Calculated properties

compound	symmetry	system	method	remark	calculated bandgap energy [eV]	experiment
orthorhombic Cu3CTe	Pmmm, no. 47	-	LDA	-	0.00	-
orthorhombic TiNbN2 (titanium niobium nitride)	Imma, no. 74	-	SCAN	-	0.00	-
orthorhombic NbNBr	Pmn21, no. 31	-	LDA	-	0.00	-
monoclinic ordered Sn0.125Si0.875	Pm, no. 6	-	GFN1-xTB (tight binding)	-	0.00	-
grattarolaite (Fe3PO7)	R3m, no. 160	-	PBEsol	not the ground state	0.17	-
calcite-type ScBO3	-	-	PBE0	-	6.97	-
tetragonal Y8O8STe3	P4/mmm, no. 123	-	PBE0@PBE	-	2.65	-
Si3GeAs4SeO	P1	-	PBEsol0	-	1.57	-
Pt2Ge	P63/mmc	-	optB86b-vdW	-	0.00	-
trigonal ordered Hf0.5Zr1.5MoN3	P-3m1, no. 164	under biaxial strain of -0.5% in the (11-20) plane	PBEsol	-	0.00	-
ScIn2AlN4	P-42m	-	HSE03	-	2.22	-
LaAlTa2Se8	C2	-	PBE	-	0.25	-
monoclinic Sc3Ga2AlN6 (scandium gallium aluminum nitride)	Cm, no. 8	at 12 GPa	LDA	-	1.79	-
orthorhombic AlB6N6Sb	Fmm2, no. 42	-	LDA	-	0.00	-
SC16 GaAs	-	under biaxial strain of -1.5% in the (111) plane	LDA	-	0.00	unstrained GaAs (cubic, F-43m): band gap 1.35 eV
tetragonal Ga2NAs	P-4m2, no. 115	applied [100]–[001] shear of +1.12%	WC	-	0.00	-
tetragonal PbSrTi2O6 (lead strontium titanium oxide)	P4/mmm, no. 123	applied [110]–[001] shear of +1.5%	AM05	-	1.80	Pb0.5Sr0.5TiO3 (alloy): optical gap 3.55 eV (film)
brownmillerite Sr2In2O5	Ima2	-	LDA	-	0.88	-
ZnGeN2	P21/c	-	PBE0@PBE	-	3.47	ZnGeN2 (Pna21): band gap 3.3 eV (approximate value)
α-Ta	-	applied [110]–[001] shear of +1.12%	PBE	-	0.00	unstrained Ta (Im-3m): band gap 0 eV (a metal, no gap)
trigonal Zn2HgSeTe2	P3m1, no. 156	under biaxial strain of +4.5% in the (10-10) plane	r²SCAN	-	0.17	-
A-type Eu2O3	P-3m1, no. 164	-	r²SCAN	-	0.15	Eu2O3 (cubic, Ia-3): band gap 4.9 eV (powder, O K-edge XANES and K-alpha XES)
orthorhombic SnPbSSe	Amm2, no. 38	at 4 GPa	PBE0@PBE	-	1.40	-
monoclinic ordered In0.25Ga0.75As0.5Sb0.5	Pm, no. 6	under biaxial strain of -2% in the (001) plane	revPBE	-	0.00	-
beta-Ge3N4	P63/m	started as P63/m	PBE0@PBE	-	4.05	-
ordered BiBrCl0.5I1.5	-	sheet	PBEsol+D3	-	2.64	-
monoclinic InGaAsBi	Cm, no. 8	-	PBEsol	-	0.00	-
In2AlP2Sb	Imm2	-0.75% biaxial strain in the (100) plane	r2SCAN+SOC	-	0.79	-
trigonal ordered Hg0.25Mg0.75S0.5Se0.5	P3m1, no. 156	(11-20) biaxial strain, ε_∥ = -3%, ε_⊥ = 0	GW (G0W0 from PBE)	-	2.06	-
trigonal Pb3C2Ge	P3m1, no. 156	(0001) biaxial strain, ε_∥ = +1.5%, ε_⊥ = 0	PBE	-	0.00	-
orthorhombic Ba3Zr2SnO9 (barium zirconium tin oxide)	Cmmm, no. 65	-	r²SCAN	-	4.18	-
Pb2TiZrO6	Pmm2	-	TPSS	-	2.28	-